Computed values

At the RPBE level, ScAu in #221 shows a volume of 20.3 Å³ per atom. Experimentally, it has a volume of 19.14 Å³/atom (diffraction).
According to r²SCAN0, wolframite-type MgWO$_4$ has a calculated band gap of 6.07 eV. Experiment gives it a band gap of 4.06 eV (wolframite, direct, optical absorption).
At the HSE06 level, γ-Ni$_2$SiO$_4$ shows a calculated band gap of 4.94 eV.
According to HSE06, LuAu2 in I4/mmm has an energy of formation of -0.87 eV per atom.
At the r²SCANh level, Ag2VI3O11 in Pbca shows a volume of 14.3 Å³ per atom.
At the RPA level, A15 Nb$_3$Pb in #223 (geometry optimized with r2SCAN) shows an energy of formation of 0.00 eV per atom. Experimentally, Nb3Pb (Pm-3n) has a formation enthalpy of -41.6 kJ/mol (high-temperature direct synthesis calorimetry).
According to r2SCAN, orthorhombic FeTe$_2$ has a spin moment of Fe of 3.16 μB.
According to AM05, LaIr$_2$ in #227 has an energy of formation of -0.66 eV per atom.
At the BLYP level, spinel LiTi$_2$O$_4$ in #227 (remark: without LO-TO splitting) shows a top optical phonon of 608 cm⁻¹. As measured, LiTi2O4 (Fd-3m) has a highest zone-centre phonon of 625 cm⁻¹ (at 294 K, by Raman scattering, on a single-crystalline film).
According to r2SCAN, Pd$_2$Ga in #62 has an energy of formation of -0.64 eV per atom. Experimentally, it has a formation enthalpy of -193 kJ/mol (give or take 0.021, by high-temperature direct synthesis calorimetry).
According to r²SCANh, Gd$_2$CuO$_4$ in #139 has a calculated band gap of 1.75 eV. Experiment gives Gd2CuO4 (I4/mmm) an optical gap of 1.36 eV.
According to r²SCAN+D4, hP12-WB$_2$ in #194 has a volume of 9.1 Å³ per atom. As measured, it has a volume of 8.91 Å³/atom (diffraction).